Task: estimate the GGA-PBE result for a neutral tellurium vacancy (VTe) in a sheet of GaTe (supercell of 36 atoms at an in-plane biaxial strain of +2.4%) (remark: doubtful).
Answer: electron affinity 4.57 eV

Q: What does GGA-PBE give for zincblende GaSb (110) (12.8 Å thick layer)?
A: The electron affinity is 3.90 eV.
When it is measured, the electron affinity is 4.06 eV (single crystal, (110) face, photoelectric threshold minus gap).

Q: What does GGA-PBEsol give for NbPt2 (Immm)?
A: The density of states within about 0.2 eV of the Fermi level is 0.577 states/eV per atom and the mean Fermi velocity is 5.903 10⁵ m/s.

Q: What does DFT-LDA give for orthorhombic SeSn (Pnma)?
A: The calculated smallest direct gap is 0.645 eV.
Experimentally, it has a smallest direct gap of 1.05 eV (orthorhombic layered Pmcn, 300 K, polarised white-light reflection/transmission).

Task: estimate the revPBE+D3(BJ) result for As2Au2Sr (P4/nmm) (remark: doubtful: it includes the strain energy of another functional's geometry).
Answer: formation energy -0.47 eV per atom

Task: estimate the MACE-MPA-0 (machine-learned potential) result for Sb3ScSeTe2 (R3m).
Answer: volume 29.2 Å³ per atom

Q: What does GGA-PBE give for Ti substituting for Nb (site 3 of 5) in Nb5C2N3 (Cm) (1 in 15)?
A: The lattice constant a is 7.723 Å, the lattice constant b is 2.996 Å, the lattice constant c is 10.03 Å, the mean distance from the doped site to its 6 nearest neighbours is 2.240 Å and the change in volume per atom is -0.523 %.

Q: What does PBE+D3(BJ) give for a free-standing 2D crystal of As2Se3 (C2/m) (2-layer)?
A: The cleavage energy is 0.53 J/m².